With vdW-DF3-opt2, we obtain for In3Tm in Pm-3m, cubic a volume per atom of 23.9 Å³ per atom. Measurements on In3Tm (Pm-3m) find a volume of 23.72 Å³/atom (diffraction).

Calculations on orthorhombic CuGeO3 with r2SCAN+D4 yield a theoretical VBM–CBM gap of 1.69 eV. As measured, it has a band gap of 3.5 eV (orthorhombic chain germanate, optical absorption).